{"formula": "Cs4H4TeS3", "sg": "Cm", "xc": "HSE", "computed smallest direct gap [eV]": 2.378}
{"formula": "F6RhSb", "sg": "R-3, No. 148", "xc": "GGA-PBEsol", "elastic Debye temperature [K]": 256.4}
{"formula": "Al2BaCaIn2Te8", "sg": "P422, No. 89", "xc": "r2SCAN+D4", "mean electronic relative permittivity": 7.517, "long-wavelength refractive index (mean over directions)": 2.742}
{"formula": "AsBiCd", "sg": "P3m1, No. 156", "xc": "HSE", "volume [Å³ per atom]": 26.7}
{"formula": "H5InK2", "sg": "P4/mmm, No. 123", "xc": "PET-MAD-S 1.6+D3(BJ) (machine-learned potential)", "bulk modulus [GPa]": 16}
{"formula": "SnSr4Te5", "sg": "I4/mmm, No. 139", "xc": "r²SCAN", "hole mass (harmonic mean over directions) [m_e]": 0.153}
{"formula": "Co2Ga3Nb3", "sg": "P-62m, No. 189", "xc": "GGA-PBEsol", "net moment [μB per atom]": 0.20}
{"formula": "CdNaP", "sg": "F-43m, No. 216", "case": "same cell size and shape as NaCdAs", "xc": "r²SCAN", "mean distance to the nearest neighbour [Å]": 2.834, "mean distance from the P site to its 8 nearest neighbours [Å]": 2.834}
{"formula": "Au2GeSnSr", "sg": "Imm2, No. 44", "xc": "PBEsol+D3", "density of states within about 0.2 eV of the Fermi level [states/eV per atom]": 0.305}
{"formula": "Nb", "sg": "Im-3m", "case": "+1.5% uniaxial strain along [001]", "xc": "GGA-PBEsol", "density of states within about 0.2 eV of the Fermi level [states/eV per atom]": 1.518, "mean Fermi velocity [10⁵ m/s]": 5.624, "Drude plasma energy (mean over directions) [eV]": 9.372, "Drude plasma energy (in the basal plane) [eV]": 9.427, "Drude plasma energy (along c) [eV]": 9.262, "resistivity times mean free path, ρλ (mean over directions) [10⁻¹⁶ Ω m²]": 3.847, "observed": "unstrained Nb (Im-3m): plasma energy 7.91 eV (from infrared Drude fit, optical), plasma energy 7.21 eV (from infrared Drude fit, optical), product of resistivity and mean free path 3.7 10⁻¹⁶ Ω m² (the empirical constant of Goodman and Kuhn)"}
{"formula": "HfSSe", "sg": "P3m1, No. 156", "case": "+2% (0001) biaxial strain", "xc": "PET-OMAD-S+D3(BJ) (machine-learned potential)", "volume [Å³ per atom]": 21.9}
{"formula": "Al2InN4Sc", "sg": "C2/m, No. 12", "case": "+2% biaxial strain in (001), no Poisson relaxation", "xc": "GGA-PBEsol", "energy relative to the unstrained cell [meV/atom]": 12.45, "mean in-plane stress, positive in tension [GPa]": 9.772}